| Compound | Space group | System | Theory | Remark | Result | measured |
|---|---|---|---|---|---|---|
| Al4Ga4Se7Te | P3m1, no. 156 | ε_[11-20] = +2%, uniaxial | optPBE-vdW | - | volume 27 Å³ per atom | - |
| HfTi2N2 | Immm | at 10 GPa | PET-OMat-S (machine-learned potential) | without LO-TO splitting | highest zone-center phonon 634 cm⁻¹ | - |
| MgPd2Sc3 | P4/mmm, no. 123 | - | DFT (PBEsol) | - | volume 19 Å³ per atom | - |
| H6LiMgRh | F-43m, no. 216 | - | DFT (r2SCAN) | - | density 3.276 g/cm³; mean distance to the nearest neighbour 1.787 Å; lattice constant a 6.575 Å; mean distance from the Li site to its 12 nearest neighbours 2.325 Å | - |
| As4Be2SiSn | I-4, no. 82 | -1.6% equibiaxial strain in (110) | r2SCAN+rVV10 | - | energy relative to the unstrained cell 5.863 meV/atom; mean in-plane stress, positive in tension -2.934 GPa | - |
| F2LiO4Sb3 | Amm2, no. 38 | - | DFT (r2SCAN) | without LO-TO splitting | highest zone-center phonon 670 cm⁻¹ | - |
| ordered MnS0.75Se0.25 | Cm, no. 8 | - | hybrid DFT (HSE06) | not the ground state | magnetic moment 2.5 μB per atom | - |
| BeGeHgTe4 | I-4, no. 82 | - | HISS | - | bulk modulus 38 GPa | - |
| Au2GaInO4 | Pnnm, no. 58 | - | PET-MAD-S 1.6+D3(BJ) (machine-learned potential) | - | volume 13 Å³ per atom | - |
| 1T-NbTe2 | P-3m1 | - | vdW-DF2 | - | volume 31 Å³ per atom | NbTe2 (C2/m): volume 26.20 Å³/atom (diffraction) |
| TaAuCuZn | F-43m | - | PET-OMat-S (machine-learned potential) | - | shear modulus (Hill average) 24.81 GPa; Young's modulus (Hill average) 70.56 GPa; elastic constant C11 159.4 GPa; elastic constant C12 147.0 GPa; elastic constant C44 56.37 GPa; Poisson's ratio (Hill average) 0.422 | - |
| Sc2AgGa3 | Pmm2 | at 4 GPa | DFT (PBEsol) | - | volume 17 Å³ per atom | - |
| AgCuScSn | F-43m, no. 216 | - | vdW-DF-cx | - | density of states within about 0.2 eV of the Fermi level 0.329 states/eV per atom; mean Fermi velocity 7.422 10⁵ m/s | - |
| AlN | Fm-3m | -1% biaxial strain in the (110) plane | SG4 | - | energy relative to the unstrained cell 3.720 meV/atom; mean in-plane stress, positive in tension -7.135 GPa | - |
| Zr2Pt2AlSb | I-42d | - | hybrid DFT (HSE06) | - | lowest optical phonon at the zone centre (negative if imaginary) 102.4 cm⁻¹ | - |
| B19 PtTi | - | +1% equibiaxial strain in (001) | rev-vdW-DF2 | - | density of states within about 0.2 eV of the Fermi level 1.025 states/eV per atom; mean Fermi velocity 3.294 10⁵ m/s | - |
| alpha-PbO2-type GeO2 | Pbcn | - | PET-OMAD-S (machine-learned potential) | without LO-TO splitting | highest zone-center phonon 778 cm⁻¹ | GeO2 (rutile, P42/mnm): highest zone-centre phonon 870 cm⁻¹ (single crystal, nonpolarized backscattering Raman) |
| Ir3P4RhS4 | R3, no. 146 | - | SCAN | - | calculated band gap 2.2 eV | - |
| IrSiY2 | Amm2, no. 38 | ε = +2% along [001], all other strain components zero | DFT (r2SCAN) | - | density of states within about 0.2 eV of the Fermi level 0.641 states/eV per atom; mean Fermi velocity 3.245 10⁵ m/s; energy relative to the unstrained cell 3.476 meV/atom; uniaxial stress, positive in tension 2.484 GPa | - |
| Ca2AlGaNb2O10 | C2 | - | r2SCAN+D3(BJ) | - | hole mass (harmonic mean over directions) 2.479 m_e | - |
| MoRu2Ni2 | I4mm | - | DFT (r2SCAN) | without LO-TO splitting | highest zone-center phonon 249 cm⁻¹ | - |
| CaKRbSb2Sr | Pmm2, no. 25 | - | DFT (PBEsol) | - | highest zone-centre vibration of the computed cell 190.6 cm⁻¹; energy of mixing from RbKCa2Sb2 and RbKSr2Sb2 in the P4mm structure 9.260 meV/atom | - |
| Al3GaInN5 | Imm2, no. 44 | - | DFT (r2SCAN) | - | shear modulus (Hill average) 103.8 GPa; Young's modulus (Hill average) 264.0 GPa; Poisson's ratio (Hill average) 0.272; Vickers hardness (empirical estimate) 15.68 GPa; longitudinal speed of sound in a polycrystal 8.280 km/s | - |
| ClF6K | R-3, no. 148 | ε_[11-20] = +2.25%, uniaxial | DFT (PBEsol) | - | energy relative to the unstrained cell 0.281 meV/atom; uniaxial stress, positive in tension 0.283 GPa | - |
| MnVZn | I4mm, no. 107 | - | hybrid DFT (HSE06) | - | lowest optical phonon at the zone centre (negative if imaginary) 182.8 cm⁻¹ | - |
| Al3BiInP3 | P3m1, no. 156 | at 3 GPa | DFT (PBEsol) | - | lowest optical phonon at the zone centre (negative if imaginary) 30.81 cm⁻¹ | - |
| Ge2S8SiSn | P-4, no. 81 | - | r2SCAN+D3(BJ)-ATM | - | lowest optical phonon at the zone centre (negative if imaginary) 69.48 cm⁻¹; mean electronic relative permittivity 5.346; long-wavelength refractive index (mean over directions) 2.312; birefringence (extraordinary less ordinary index) 0.075 | - |
| CuAu-ordered CuInS2 | P-4m2 | -1.5% biaxial strain in the (110) plane | DFT (LDA) | without LO-TO splitting | highest zone-center phonon 321 cm⁻¹ | unstrained CuInS2 (I-42d): highest zone-centre phonon 328 cm⁻¹ (infrared spectroscopy) |
| Be2Zn2Se3S | Cm | - | DD-r2SCANH | - | calculated band gap 4.0 eV | - |
| infinite-layer SrCuO2 | P4/mmm | +1.5% uniaxial strain along [100] | DFT (r2SCAN) | - | lattice constant c 3.443 Å; density 5.743 g/cm³; mean distance to the nearest neighbour 2.114 Å; shortest distance from Cu to its first shell of neighbours 1.940 Å; longest distance from Cu to its first shell of neighbours 1.982 Å; mean transverse strain -0.419 % | unstrained SrCuO2 (Cmcm): density 5.32 g/cm³ (single crystal, X-ray density); unstrained SrCuO2 (P4/mmm): a = 3.926, c = 3.432 Å (powder) |
| rutile tin dioxide | - | biaxially strained by +3.6% in the (110) plane, cell otherwise fixed | Hartree-Fock | - | calculated smallest direct gap 10.99 eV | unstrained SnO2 (P42/mnm): band gap 3.5 eV (approximate) |
| GaGe3Ti2 | Amm2, no. 38 | +2.4% equibiaxial strain in (001) | hybrid DFT (HSE06) | doubtful: the k-mesh, or the interpolation on it, may be too coarse | density of states within about 0.2 eV of the Fermi level 0.255 states/eV per atom | - |